Simulation summary

* TeO2F2 (Pmm2), using the WO2F2 cell parameters: r2SCAN+rVV10 mean distance to the nearest neighbour 1.876 Å, mean distance from the Te site to its 4 nearest neighbours 1.879 Å
* Heusler SnPd2Ti: HSE formation energy -0.77 eV/atom
* 2H-AlAgO2, +2% equibiaxial strain in (0001), other strain components zero: r²SCAN calculated band gap 1.87 eV [lab value: unstrained AlAgO2 (Pna21): band gap = 2.95 eV (powder)]
* In2Ti3 (R-3m): PET-OMat-S (machine-learned potential) bulk modulus 95 GPa
* SiGeC2 (Ama2): rev-vdW-DF2 density of states within about 0.4 eV of the Fermi level 0.275 states/eV per atom
* NiAu2In (P4/mmm), on the lattice of PdAu2In: MS0 magnetic moment 0.10 μB/atom
* FeCuSe2 (P-4m2): HSE (remark: not the ground state) density of states within about 0.2 eV of the Fermi level 0.164 states/eV per atom, spin polarisation near the Fermi level -41.94 %, largest spin moment on one atom 3.860 μB
* SrGe2Te3 (P-3m1): HSE elastic constant C13 32.22 GPa, elastic constant C33 80.00 GPa, elastic constant C44 45.56 GPa, Poisson's ratio (Hill average) 0.214, longitudinal speed of sound in a polycrystal 3.950 km/s, transverse speed of sound in a polycrystal 2.384 km/s
* TaLiN2 (I-42d), using the LiVN2 cell parameters: r²SCAN (remark: without LO-TO splitting) highest zone-center phonon 953 cm-1
* Ni2ReTi3 (P4/mmm): HISS calculated band gap 0.00 eV
* NaIO3 (R3m): AM05 mean electronic relative permittivity 3.381, long-wavelength refractive index (mean over directions) 1.839, birefringence (extraordinary less ordinary index) -0.100 [lab value: NaIO3 (orthorhombic, Pnma): refractive index = 1.63 (at 589 nm, middle principal value)]
* LaHfPt2Ge2 (P-3m1): SevenNet-l3i5 (machine-learned potential) lowest optical phonon at the zone centre (negative if imaginary) -56.10 cm⁻¹